Task: estimate the GFN1-xTB (tight binding) result for monoclinic Pb$_{3}$Se$_{2}$Te in C2/m (chemically ordered, Immm).
Answer: ΔE relative to the C2/c configuration 15.69 meV atom⁻¹

Task: estimate the SevenNet-l3i5 (machine-learned potential) result for monoclinic Pt$_{3}$IrSi$_{4}$ in Pm.
Answer: frequency of the lowest Γ-point optical mode (negative values denote imaginary frequencies) -31.89 cm-1

When unstrained SiO2 (P3221) is measured, the volume is 12.55 Å³/atom (diffraction).
Q: What does non-SCC DFTB (tight binding) give for tetragonal SiO$_{2}$ in I-4m2 ((100) in-plane biaxial strain of +1.5%)?
A: The average volume per atom is 20.3 Å³ per atom.

Task: estimate the DFT (PBE) result for cubic GaIn$_{3}$As$_{4}$ in P-43m.
Answer: bulk modulus 51 GPa

Task: estimate the DFT (PBEsol) result for 6H-SiC in P6$_{3}$mc ((0001) in-plane biaxial strain of -1%).
Answer: strain perpendicular to the (0001) plane 0.216 %

Task: estimate the PET-OMat-S+D3(BJ) (machine-learned potential) result for monoclinic In$_{6}$Se$_{5}$S in Cm.
Answer: average volume per atom 28.8 Å³ per atom

Task: estimate the rVV10 result for a sheet of InSb3Se3Te3 (on the lattice of BiSb3Se3Te3) (remark: doubtful).
Answer: IP 5.44 eV

Q: What does rev-vdW-DF2 give for orthorhombic ScBN$_{2}$ in Amm2?
A: The ΔH$_{f}$ is -1.22 eV/atom.